Computed values

With r²SCAN, we obtain for Ba$_2$RuTlO$_6$ (No. 225) (in the Ba$_2$RuAlO$_6$ lattice) a min. optical phonon freq. at Γ (imag. as negative) of -115.2 cm^-1.
With r²SCAN, we obtain for Y2AuPd (Fm-3m) an e-ph coupling constant of 0.624 and an electron mean free path λ (300 K) of 4.522 nm.
With PBEsol, we obtain for TiNb$_3$CN$_3$ (No. 221) (remark: without LO-TO splitting) a highest-frequency Γ mode without LO–TO splitting of 606 cm^-1.
With PBEsol, we obtain for Cs2AuAs (Cmcm) (+1.5% biaxial strain in the (001) plane) an atomic volume of 35.5 Å³ per atom.
Calculations on Ti$_4$CuAl$_3$ (No. 156) with SevenNet-l3i5 (machine-learned potential) yield a formation energy from the elements of -0.14 eV per atom.
Calculations on AgCuZnPbTe$_4$ (No. 82) with PET-MAD-S 1.6 (machine-learned potential) yield a compression modulus of 43 GPa.
With PET-MAD-S 1.6 (machine-learned potential), we obtain for In$_3$Ga$_2$AsSb$_4$ (No. 160) an atomic volume of 31.2 Å³ per atom.
Calculations on TiNbMoSi (P4mm) with AM05 yield an atomic volume of 15.3 Å³ per atom.
Calculations on LiSbO$_2$ (No. 15) with PBEsol yield an atomic volume of 15.3 Å³ per atom.
With PBEsol, we obtain for GdSnN (P4/nmm) (at 0.5 GPa) a min. optical phonon freq. at Γ (imag. as negative) of 38.70 cm^-1.
With AM05, we obtain for KSeBiS (No. 8) a conduction-band effective mass of 0.73 m₀.
Calculations on K2Li2ZrTe4 (C222) with r²SCAN yield a total (electronic + ionic) dielectric constant of 10.6.
Calculations on Cu$_2$MnSiSe$_4$ (No. 121) (in the Cu$_2$CdSiSe$_4$ lattice) with LC-ωPBE yield a net magnetic moment μ of 0.62 μ_B/atom.
Measurements on AgAlO2 (3-layer polytype, R-3m) find a highest zone-centre phonon of 711 cm⁻¹ (powder, Raman). Calculations on 2H delafossite silver aluminum oxide with PBEsol (remark: without LO-TO splitting) yield a highest-frequency Γ mode without LO–TO splitting of 782 cm^-1.
With vdW-DF3-opt2, we obtain for Al$_5$P$_4$Sb (No. 119) a computed band gap E$_g$ of 0.74 eV.
Calculations on Sr$_4$CoAu (No. 123) with HSE06 yield a net magnetic moment μ of 0.29 μ_B/atom.